First-principles data

Ni7PdSi4 (P-3m1), at 5 GPa
functional: revPBE
electronic density of states near the Fermi level (within about 0.4 eV): 0.487 states/eV per atom

YbMg4Ca (P-6m2)
functional: DFT (PBEsol)
remark: doubtful
electronic density of states near the Fermi level (within about 0.4 eV): 0.674 states/eV per atom

MgCu2-type Ni2Sc
functional: DFT (PBE)
cell volume per atom: 13.8 Å3/atom
experiment: volume 13.84 Å³/atom (diffraction)

Zn4RbAs3 (P4/mmm)
functional: optB88-vdW
single-crystal elastic constant C44: 15.26 GPa
νH: 0.264
longitudinal wave speed cL in a polycrystal: 3.332 km s⁻¹
transverse wave speed cT in a polycrystalline solid: 1.886 km s⁻¹
Debye characteristic temperature from elastic data: 218.8 K

ordered ZnS0.5Se0.5 (Cm), -0.5% biaxial strain in the (100) plane
functional: MACE-MPA-0 (machine-learned potential)
E(ε) − E(0): 0.456 meV/atom
mean in-plane normal stress in the tension-positive convention: -0.674 GPa

ordered Ta0.5Nb0.5WS4 (Pmm2), +4.5% biaxial strain in the (010) plane, other dimensions held
functional: DFT-LDA
remark: doubtful
electronic density of states near the Fermi level (within about 0.4 eV): 0.402 states/eV per atom

H2InFeO4 (Pm)
functional: PBE+U
remark: doubtful
effective mass of electrons: 4.97 m_e

rock-salt CdTe (Fm-3m)
functional: DFT (PBE)
cell volume per atom: 28.5 Å3/atom
experiment: CdTe (F-43m): volume 34.01 Å³/atom (diffraction)